{"compound": "Fe6ZnSi", "space_group": "P2/m", "method": "DFT (LDA)", "calculated bandgap [eV]": 0.00}
{"compound": "Rb2TeI6", "space_group": "Fm-3m", "method": "DFT (r2SCAN)", "calculated bandgap [eV]": 1.52, "experimental value": "Rb2TeI6 (P4/mnc): optical gap = 1.46 eV (300 K, diffuse reflectance)"}
{"compound": "GeSi5", "space_group": "P3m1", "system": "at 3 GPa", "method": "GFN1-xTB (tight binding)", "calculated bandgap [eV]": 0.41}
{"compound": "copper antimony disulfide", "space_group": "Pnma", "system": "+1% uniaxial strain along [001], other dimensions held", "method": "hybrid DFT (HSE06)", "calculated bandgap [eV]": 1.57, "experimental value": "unstrained CuSbS2 (Pnma): band gap = 1.5 eV (approximate)"}
{"compound": "ordered Hg0.5Mg0.5Se", "space_group": "P63mc", "method": "hybrid DFT (HSE06)", "calculated bandgap [eV]": 1.15}
{"compound": "ordered InSe0.5S0.5", "space_group": "Cm", "method": "PBE+D3", "calculated bandgap [eV]": 0.72}
{"compound": "OsFeSb3As", "space_group": "Pm", "method": "LDA (VWN)", "calculated bandgap [eV]": 0.00}
{"compound": "ordered ScGa0.5Al0.5O3", "space_group": "P-6m2", "method": "DFT (LDA)", "calculated bandgap [eV]": 3.13}
{"compound": "In2AlP2As", "space_group": "Cm", "system": "-2% uniaxial strain along [010]", "method": "DFT (PBE)", "calculated bandgap [eV]": 0.84}
{"compound": "Fe2PBr", "space_group": "P4mm", "system": "spins alternating (001) planes", "method": "DFT (LDA)", "calculated bandgap [eV]": 0.00}
{"compound": "ordered Ge0.5625Si0.4375", "space_group": "P3m1", "system": "+1.5% biaxial strain in the (10-10) plane", "method": "DFT (PBE)", "calculated bandgap [eV]": 0.00}
{"compound": "NiFe", "space_group": "Pm-3m", "method": "MS2", "calculated bandgap [eV]": 0.00}
{"compound": "ordered Mg0.5Zn0.5O", "space_group": "P3m1", "system": "P3m1 order with 12% unlike pairs", "method": "HSE06@PBE", "calculated bandgap [eV]": 2.92, "experimental value": "Mg0.5Zn0.5O (alloy, P63mc): band gap = 4.5 eV (film)"}
{"compound": "MoTe2", "space_group": "P21/m", "method": "WC", "calculated bandgap [eV]": 0.00, "experimental value": "MoTe2 (P21/m): band gap = 0.01 eV (film, 1 layer, Arrhenius fit of resistance near charge neutrality)"}
{"compound": "CSi2", "space_group": "C2/m", "system": "-2.4% biaxial strain in the (100) plane, other dimensions held", "method": "DFT (PBE)", "calculated bandgap [eV]": 0.00}
{"compound": "Bi2ScFeO6", "space_group": "R3", "system": "+1% biaxial strain in the (11-20) plane", "method": "DFT (PBEsol)", "remark": "doubtful", "calculated bandgap [eV]": 0.84}
{"compound": "TiTa2V5C4", "space_group": "P3m1", "method": "PBE+SOC", "calculated bandgap [eV]": 0.00}
{"compound": "BiSb3Se2Te4", "space_group": "Cm", "method": "rev-vdW-DF2", "remark": "doubtful: the gap is so narrow that the bands may be crossed or inverted", "calculated bandgap [eV]": 0.09}
{"compound": "Sn2SSe3", "space_group": "P-3m1", "system": "+1% biaxial strain in the (0001) plane", "method": "HSE06@PBE", "calculated bandgap [eV]": 1.33}
{"compound": "ordered Sc0.5Al0.5N", "space_group": "P3m1", "method": "B3LYP", "calculated bandgap [eV]": 4.81}
{"compound": "Sc5Al3N8", "space_group": "R-3m", "method": "r2SCAN+rVV10", "calculated bandgap [eV]": 0.80}
{"compound": "V3Fe3Co2", "space_group": "P-4m2", "method": "DFT (PBEsol)", "calculated bandgap [eV]": 0.00}
{"compound": "thallium monotelluride", "space_group": "I4/mcm", "system": "-1% biaxial strain in the (100) plane", "method": "DFT (r2SCAN)", "calculated bandgap [eV]": 0.00}
{"compound": "Ta2WMoS8", "space_group": "Pmm2", "system": "-2% biaxial strain in the (010) plane", "method": "DFT (LDA)", "calculated bandgap [eV]": 0.00}